{"compound": "rhombohedral CdSnF4", "space_group": "R-3m", "method": "rev-vdW-DF2", "calculated E_gap [eV]": 2.12}
{"compound": "fluorite-type platinum dialuminide", "system": "biaxially strained by -2% in the (001) plane", "experiment": "unstrained PtAl2 (Fm-3m): band gap 0 eV (a metal, no gap)", "method": "DFT (PBEsol)", "calculated E_gap [eV]": 0.00}
{"compound": "monoclinic Ga2AsP", "space_group": "Cm", "experiment": "Ga2AsP (alloy, F-43m): band gap 2.0 eV (300 K)", "method": "AM05", "calculated E_gap [eV]": 1.08}
{"compound": "fluorite-type silica", "space_group": "Fm-3m", "experiment": "SiO2 (amorphous, fused silica): band gap 9.0 eV (298 K)", "method": "GW (G0W0@PBE)", "calculated E_gap [eV]": 3.28}
{"compound": "Li2TaNbO6", "space_group": "Amm2", "method": "HSE06@PBE", "calculated E_gap [eV]": 5.35}
{"compound": "tetragonal strontium hafnate", "space_group": "P4/mmm", "system": "in the unit cell of SrRuO3", "experiment": "unstrained SrHfO3 (cubic perovskite, Pm-3m): band gap 6.1 eV", "method": "DFT (PBE)", "calculated E_gap [eV]": 3.86}
{"compound": "monoclinic GeSn2N4", "space_group": "Pm", "method": "HSE06 hybrid DFT", "calculated E_gap [eV]": 1.75}
{"compound": "Pb3TiZr2O9", "space_group": "Cmmm", "system": "at 6 GPa", "method": "r2SCAN+rVV10", "calculated E_gap [eV]": 2.93}
{"compound": "trigonal indium arsenate", "space_group": "P3121", "system": "biaxially strained by +0.8% in the (0001) plane", "method": "HSE06@PBE", "calculated E_gap [eV]": 4.20}
{"compound": "tetragonal CsKF2", "space_group": "P4/mmm", "method": "revPBE", "calculated E_gap [eV]": 5.47}
{"compound": "tetragonal ThAu2Ge2", "space_group": "P4/nmm", "method": "optB86b-vdW", "calculated E_gap [eV]": 0.00}
{"compound": "hexagonal WMoS4", "space_group": "P-6m2", "system": "biaxially strained by -1% in the (0001) plane", "experiment": "unstrained WMoS4 (alloy, P63/mmc): band gap 1.4 eV (photoluminescence at ambient conditions)", "method": "HSE06 hybrid DFT", "calculated E_gap [eV]": 1.39}
{"compound": "PbHgSSe", "space_group": "R3m", "method": "HSE06 hybrid DFT", "calculated E_gap [eV]": 1.00}
{"compound": "monoclinic LiCu7O4", "space_group": "P2/m", "method": "r2SCAN meta-GGA", "calculated E_gap [eV]": 1.07}
{"compound": "FeB-type YNi", "system": "+1.6% biaxial strain in (001), no Poisson relaxation", "method": "DFT (PBE)", "calculated E_gap [eV]": 0.00}
{"compound": "orthorhombic InSc2N3", "space_group": "Cmc21", "system": "in the unit cell of InGa2N3", "method": "GLLB-SC", "calculated E_gap [eV]": 5.14}
{"compound": "MnFePtNi", "space_group": "Cmmm", "system": "at 4.5 GPa", "method": "WC", "calculated E_gap [eV]": 0.00}
{"compound": "rhombohedral Ge5SiN8", "space_group": "R-3m", "system": "biaxially strained by +3% in the (0001) plane", "method": "HSE06@PBE", "calculated E_gap [eV]": 2.55}
{"compound": "orthorhombic CdHgS2", "space_group": "Pmn21", "system": "in the unit cell of CdHgSe2", "method": "DFT (PBE)", "remark": "doubtful: the gap is so narrow that the bands may be crossed or inverted", "calculated E_gap [eV]": 0.04}
{"compound": "CsPbBr2I", "space_group": "Imma", "system": "C2/m order", "method": "DFT (PBEsol)", "calculated E_gap [eV]": 1.23}
{"compound": "orthorhombic In2GaAlSb4", "space_group": "Pmm2", "system": "+2% biaxial strain in (001), no Poisson relaxation", "method": "revTPSS", "remark": "doubtful: so small a gap may close between the k-points", "calculated E_gap [eV]": 0.09}
{"compound": "1T-hafnium disulfide", "space_group": "P-3m1", "experiment": "band gap 1.96 eV", "method": "HSE06 hybrid DFT", "calculated E_gap [eV]": 1.63}
{"compound": "half-Heusler LuNiSb", "space_group": "F-43m", "system": "biaxially strained by +1.2% in the (111) plane", "method": "DFT (PBE)", "remark": "doubtful: the gap is so narrow that the bands may be crossed or inverted", "calculated E_gap [eV]": 0.12}
{"compound": "orthorhombic Ga3AlP4", "space_group": "Pmm2", "system": "under uniaxial strain of -1% in the [001] direction", "method": "HSE06@PBE", "calculated E_gap [eV]": 2.18}
{"compound": "gallium antimonide", "experiment": "band gap 0.68 eV (300 K)", "method": "r2SCAN meta-GGA", "calculated E_gap [eV]": 0.50}
{"compound": "WMoTe4", "space_group": "P-6m2", "system": "+1.6% uniaxial strain along [1-100]", "method": "r2SCAN+rVV10", "calculated E_gap [eV]": 0.86}
{"compound": "In5ScN6", "space_group": "Cm", "method": "HSE06 hybrid DFT", "calculated E_gap [eV]": 1.30}
{"compound": "trigonal BiSbTe2", "space_group": "P3m1", "method": "DFT-LDA", "remark": "doubtful: the gap is so narrow that the bands may be crossed or inverted", "calculated E_gap [eV]": 0.02}
{"compound": "Ge3Si3N8", "space_group": "Pm", "method": "HSE06@PBE", "calculated E_gap [eV]": 4.57}
{"compound": "orthorhombic aluminum tantalate", "space_group": "Cmc21", "system": "under uniaxial strain of -1.5% in the [001] direction", "method": "PBEsol0", "calculated E_gap [eV]": 5.46}
{"compound": "Ga2SSeTe", "system": "2D form", "method": "DFT (PBEsol)", "calculated E_gap [eV]": 0.00}
{"compound": "rhombohedral lithium aluminate", "space_group": "R-3m", "method": "GW (G0W0@PBE)", "calculated E_gap [eV]": 6.01}